Computed values

moissanite-6H (silicon carbide) / MACE-MPA-0 (machine-learned potential) / formation enthalpy -0.28 eV/atom [experimental value: formation enthalpy -65.2 kJ/mol (6H, 298 K)]
WHfS3Se in P3m1, #156, in the WTiS3Se lattice / optB88-vdW / density of states within about 0.2 eV of the Fermi energy 0.231 states/eV per atom
CoCu3AgCd3 in P4mm, #99 / PET-OMat-S (machine-learned potential) (remark: not the ground state) / Hill shear modulus 26.46 GPa / Young's modulus (Voigt–Reuss–Hill average) 72.42 GPa / second-order elastic constant C11 116.6 GPa / second-order elastic constant C12 68.57 GPa / second-order elastic constant C13 87.30 GPa / second-order elastic constant C33 109.5 GPa
Hg2Zn2S3Se in Pm / Stillinger-Weber (force field) / atomic volume 23.1 Å^3/atom
B-Ta2O5 in C2/c / PBEsol / calculated minimum vertical band gap 3.287 eV [experimental value: Ta2O5 (Amm2): band gap 4.0 eV (powder, diffuse reflectance)]
WMo3C4 in Pmm2, #25, +2.4% biaxial strain parallel to (001), zero out-of-plane strain / rSCAN / calculated energy gap 0.00 eV
NiSnCl6 (nickel hexachlorostannate) in R3, #146 / LDA / magnetic moment per atom 0.25 μB per atom
Ga3ScO6 in R3, #146, ordering with R3 symmetry, 39% of pairs unlike / PBEsol / atomic volume 10.2 Å^3/atom
Cs2Ba3Sr3 in R3m, #160, +1% uniaxial strain parallel to [0001] / PBE / atomic volume 67.6 Å^3/atom
Bi3SbTe6 in R-3m, #166 / PBE+D3(BJ) / unit-cell edge length a 8.716 angstrom / c 30.17 angstrom / density 7.600 g/cm3 / mean nearest-neighbour (NN) spacing 3.071 angstrom
In3GaSe3S in P3m1, #156, biaxial ε∥ = -1.5%, (0001) plane / HSE06@PBE / calculated minimum vertical band gap 1.460 eV
CdHfSi2O7 in C2 / SevenNet-0 (machine-learned potential) / B0 147 GPa
Cd5Se4Te in I-4m2 / PBE0 / calculated minimum vertical band gap 2.014 eV [experimental value: CdSe0.8Te0.2 (alloy, P63mc): band gap 1.56 eV (film, optical absorption)]
CaSi2 (calcium disilicide) in Pnma, #62 / optB88-vdW (remark: doubtful: it includes the strain energy of another functional's geometry) / formation enthalpy -0.35 eV/atom [experimental value: CaSi2 (R-3m): formation enthalpy -151.04 kJ/mol]
Zn2SSe in P6_3mc, #186, +3% biaxial strain parallel to (0001), zero out-of-plane strain / PET-OMat-S (machine-learned potential) / total energy per atom referenced to zero strain 17.22 meV per atom / half-trace of the in-plane stress tensor (compression negative) 3.882 GPa
La3BiAl2O9 in P4/mmm, #123 / PET-OMat-S (machine-learned potential) / minimum optical phonon frequency ω_min at the Γ point (imaginary modes negative) -294.6 1/cm
TiSnSi2O8 in Pm, #6 / MACE-MPA-0 (machine-learned potential) / formation enthalpy -2.54 eV/atom
MgZn2O3 in Cm / PBE / relative energy vs. Imm2 ordering 0.664 meV per atom
La2YAlO6 in C2/m / SevenNet-0 (machine-learned potential) / formation enthalpy -3.35 eV/atom
wurtzite BAs in P63mc / PBE / relative energy vs. the sphalerite-type polymorph 9.82 meV per atom
In2GaSb3 in P3m1, +3% biaxial strain in the (10-10) plane / PBEsol / c 11.41 angstrom / density 5.430 g/cm3 / mean nearest-neighbour (NN) spacing 2.761 angstrom / distance from antimony to the closest atom in its first coordination shell 2.703 angstrom / first-shell Sb bond distance (max.) 2.880 angstrom / relative change in the (10-10) interplanar spacing -2.142 %
AuCuSn2 in P-3m1, #164 / PET-OMat-S (machine-learned potential) (remark: without LO-TO splitting) / highest-frequency Γ mode without LO–TO splitting 201 1/cm
TiWSi4 in F222, #22 / PBE (remark: doubtful: it includes the strain energy of another functional's geometry) / formation enthalpy -0.41 eV/atom
SnGeSSe in Pmn2_1, #31 / LDA / formation enthalpy -0.36 eV/atom
HfV in Pm-3m, #221 / PBE (remark: not the ground state) / density of states within about 0.2 eV of the Fermi energy 1.367 states/eV per atom / mean Fermi velocity ⟨vF⟩ 3.019 10⁵ m/s / spin polarization near the Fermi level -28.54 % / maximum atom-resolved spin moment 1.678 μ_B
TlSe-type InGaSe2 in I4/mcm, #140, biaxial ε∥ = +0.75%, (110) plane / r2SCAN / total energy per atom referenced to zero strain 0.539 meV per atom / half-trace of the in-plane stress tensor (compression negative) 0.489 GPa
ScAl5N6 in R32 / PBE / hole effective mass (harmonic mean over directions) 0.500 m0
SnGeSi2O8 in C2, #5 / revPBE / average electron effective mass 0.66 m0
tetragonal copper cadmium germanium selenide / LDA / atomic volume 22.2 Å^3/atom
Pb2SSe in P21/m, +2.4% uniaxial strain along [001] / PBE / first-shell Pb bond distance (max.) 3.137 angstrom / mean lateral strain ε_lat -0.775 %
NiSi (nickel monosilicide) in F-43m, #216 / GFN1-xTB (tight binding) / atomic volume 18.0 Å^3/atom [experimental value: NiSi (Pnma): volume 12.09 Å³/atom (diffraction)]
CsHgBr3 in Pm-3m, at 0.5 GPa / PBE / density of states within about 0.2 eV of the Fermi energy 0.149 states/eV per atom